When GaS (R-3m) (-0.5% uniaxial strain along [0001]) is calculated with HSE06+D3(BJ), the computed direct gap Eg,dir is 2.584 eV. Experimentally, GaS (3-layer polytype, R-3m) has a band gap of 2.55 eV (film, room-temperature photoluminescence). When Sr3Sc2Ag2O5Se2 (I4/mmm) is calculated with PBEsol, the computed direct gap Eg,dir is 1.296 eV. In experiments on it, the band gap is 2.4 eV (polycrystal, 295 K, diffuse reflectance). We ran GW (G0W0@r2SCAN) on Ag4Zn2Si2Se3S5 (P1) (+3% uniaxial strain along [100]) and found that its computed direct gap Eg,dir is 2.526 eV. When SiSe2 (I-42d) is calculated with DSH, the computed direct gap Eg,dir is 3.710 eV. When Ca2NF (R-3m) is calculated with PBEsol, the computed direct gap Eg,dir is 2.078 eV. We ran r2SCAN+SOC on Li2GaF5 (P4/mmm) and found that its computed direct gap Eg,dir is 6.056 eV. We ran r2SCAN on palmierite-type Ba3Nb2O8 (-1% biaxial strain in the (10-10) plane) and found that its computed direct gap Eg,dir is 5.424 eV. When chalcopyrite ZnSiP2 (I-42d) is calculated with r2SCAN, the computed direct gap Eg,dir is 1.565 eV. As measured, ZnSiP2 (I-42d) has a smallest direct gap of 2.96 eV (298 K). When ordered Mg0.2Zn0.8Se0.4Te0.6 (I-4m2) (-1.2% uniaxial strain along [001]) is calculated with HISS+SOC, the computed direct gap Eg,dir is 2.181 eV. When Ca8N2Bi2TeSe (Amm2) is calculated with HSE06, the computed direct gap Eg,dir is 1.817 eV. When CaZnO2 (Cmcm) is calculated with r2SCANh, the computed direct gap Eg,dir is 3.685 eV. We ran DD-RSH-CAM on ordered In0.5GaAl0.5O3 (R-3) (+0.75% biaxial strain in the (0001) plane) and found that its computed direct gap Eg,dir is 5.967 eV. We ran LDA on BeCd3Se2Te2 (Pmm2) (on the lattice of BeHg3Se2Te2) and found that its computed direct gap Eg,dir is 0.430 eV. We ran HSE06 on CuAu-I ordered In0.5Ga0.5As (P-4m2) (+2% uniaxial strain along [001]) and found that its computed direct gap Eg,dir is 0.570 eV, its E_strained − E_unstrained is 2.197 meV/atom and its σ (uniaxial, tension positive) is 1.424 GPa. Experimentally, unstrained In0.5Ga0.5As (alloy, F-43m) has a band gap of 0.81 eV. We ran B1WC on Zn2Ga3ScO8 (R-3m) and found that its computed direct gap Eg,dir is 4.186 eV. We ran vdW-DF2 on BeZn4S3Se2 (R3m) and found that its computed direct gap Eg,dir is 1.001 eV.